DFT results

According to DFT-r2SCAN, InAl2As3 [Pmn21] has a formation energy of -0.5 eV per atom.
According to DFT-r2SCAN, a neutral Pt-on-Sc antisite in ScPtZn [Cmcm] (36-atom cell) has a density of states within about 0.4 eV of the Fermi level of 0.469 states/eV per atom.
At the DFT (LDA) level, the (100) surface of Zr4Zn2S [C2/m] (8.9 Å film) shows a density of states within about 0.2 eV of the Fermi level of 1.164 states/eV per atom.
According to HSEsol, Se substituting for Ni (SeNi) (site 2 of 3) in barium nickel oxide (Ba6Ni5O15) [R32] (on 1 of 5 sublattice sites) has a calculated widest gap near the Fermi level of 2.487 eV, a calculated gap between filled and empty levels of 2.487 eV, a net spin moment of the cell of 4 μB and a largest spin moment on one atom of 1.660 μB.
According to HSEsol, a (1 1 0)-oriented surface of PbSbO2I [P21/m] (11.0-Å-thick slab) has an ionization potential of 6.5 eV.
According to DFT-r2SCAN, CsO3Cl [R3m] has a lattice constant a of 6.415 Å and a lattice constant c of 8.177 Å. In the lab, it shows a = 6.424, c = 8.254 Å (298 K, diffraction).
According to DFT (LDA), a (1 0 0)-oriented surface of strontium manganese antimonide (SrMnSb2) [P4/nmm] (8.7-Å-thick slab) (remark: not the ground state) has a net magnetic moment of 0.6 μB per atom.
According to DFT-PBEsol, the (101) surface of Ta2Rh2In [I4/mmm] (9.3 Å film) has a work function of 4.3 eV.
According to r2SCAN+SOC, Zr2TiNbN4 [P4mm] (remark: doubtful: it includes the strain energy of another functional's geometry) has a formation energy of -1.7 eV per atom.
According to DFT-r2SCAN, a neutral vacancy on the Ag sublattice (VAg) in Ag-Cu compound AgCu2 [I4/mmm] (supercell of 27 atoms) has a density of states within about 0.4 eV of the Fermi level of 0.286 states/eV per atom.
At the r2SCAN+rVV10 level, the (001) surface of ZrMnGe [I4/mmm] (13.5 Å film) shows a net magnetic moment of 1.0 μB per atom.
According to DFT (LDA), a (1 0 0)-oriented surface of strontium zinc germanide (SrZn2Ge2) [P4/nmm] (4.3-Å-thick slab) (remark: doubtful) has a density of states within about 0.2 eV of the Fermi level of 0.551 states/eV per atom.
According to PET-OMAD-S (machine-learned potential), a neutral Cu-on-Pd antisite (CuPd) in Pd-Cu-Al compound PdCuAl2 [P4/mmm] (32-atom cell, chemical potentials of the pure elements) has a formation energy of 1.5 eV.
According to BEEF-vdW, Re substituting for Zr (ReZr) in Th3P4-type zirconium(IV) nitride (on 1 of 12 sublattice sites) has a net spin moment of the cell of 0.925 μB and a largest spin moment on one atom of 0.500 μB.
According to vdW-DF-cx, a neutral P vacancy in InGa3PAs3 [Pmm2] (32-atom cell) (remark: doubtful) has a net spin moment of the cell of 0.442 μB and a largest spin moment on one atom of 0.080 μB.
According to vdW-DF-cx, a neutral vacancy on the Sn sublattice (VSn) (4-fold site) in lanthanum iridium tin germanide (La2Ir4Sn3Ge) [P-4m2] (supercell of 30 atoms) has a density of states within about 0.4 eV of the Fermi level of 0.546 states/eV per atom.
At the vdW-DF2 level, Hf substituting for Cu (HfCu) in LTO lanthanum cuprate (on 1 of 4 sublattice sites) shows a density of states within about 0.4 eV of the Fermi level of 0.108 states/eV per atom.
At the DFT-r2SCAN level, Li substituting for Zn (LiZn) in a sheet of zinc molybdate (on 1 of 6 sublattice sites) shows a substitution energy of 0.9 eV.
At the DFT-HSE06 level, a (1 1 0)-oriented surface of Hf-Fe-Ir-Ga compound HfFeIrGa [F-43m] (4.3-Å-thick slab) shows a calculated band gap of 0.0 eV.
According to DFT-PBEsol, ZrCoSi [P4/nmm] has a lowest optical phonon at the zone centre (negative if imaginary) of 145.7 cm⁻¹.
At the DFT-r2SCAN level, a (0 1 0)-oriented surface of indium gallium aluminum phosphide (InGa2Al2P5) [Cm] (3.9-Å-thick slab) shows an electron affinity of 3.6 eV.
At the DFT-PBEsol level, a (1 0 0)-oriented surface of HgZnSeTe [Pmn21] (8.5-Å-thick slab) shows an electron affinity of 4.1 eV.
At the DFT-r2SCAN level, the (11-20) surface of FePt2Ni2 [R3m] (9.3 Å film) shows a net magnetic moment of 1.1 μB per atom.
At the DFT (LDA) level, Bi4Sb2Se4Te5 [Cm] (remark: doubtful: the gap is so narrow that the bands may be crossed or inverted) shows a calculated smallest direct gap of 0.172 eV.
According to vdW-DF2, Ir substituting for Ti (IrTi) in LiNbO3-type zinc metatitanate (on 1 of 8 sublattice sites) has a calculated widest gap near the Fermi level of 1.322 eV and a calculated gap between filled and empty levels of 0.000 eV. In the lab, undoped ZnTiO3 (R-3) shows a band gap of 3.06 eV.
According to DFT-r2SCAN, a neutral O interstitial defect (O(i)) in Ru-Rh compound RuRh4 [C2/m] (supercell size: 30 atoms, chemical potential limit: Rh-rich) has a formation energy of 1.0 eV.
At the mBEEF level, a (0001)-oriented surface of silver telluride (Ag3Te) [P63/mmc] (4.7-Å-thick slab) (remark: doubtful: it includes the strain energy of another functional's geometry) shows a surface energy of 0.5 J/m².
According to DFT-HSE06, a (1 1 1)-oriented surface of scandium rhodium boride (Sc2Rh6B) [Fm-3m] (4.6-Å-thick slab) (remark: doubtful: it includes the strain energy of another functional's geometry) has a surface energy of 2.2 J/m².
According to DFT-r2SCAN, a (1 0 0)-oriented surface of Ta-Ru-Rh compound Ta6Ru5Rh [C2/m] (18.7-Å-thick slab) has a surface energy of 3.0 J/m².
According to DFT-r2SCAN, a (1 0 0)-oriented surface of rubidium lithium bromide (RbLiBr2) [Immm] (10.7-Å-thick slab) has an ionization potential of 6.2 eV.
At the DFT-PBEsol level, a neutral vacancy on the Gd sublattice (VGd) in strontium gadolinium oxide (SrGd2O4) [Fd-3m] (supercell of 28 atoms) shows a calculated widest gap near the Fermi level of 2.835 eV and a calculated gap between filled and empty levels of 0.000 eV.
At the SG4 level, a (0 1 0)-oriented surface of zirconium titanium ruthenium nitride (Zr2Ti3RuN6) [C2/m] (4.6-Å-thick slab) shows a work function of 3.2 eV.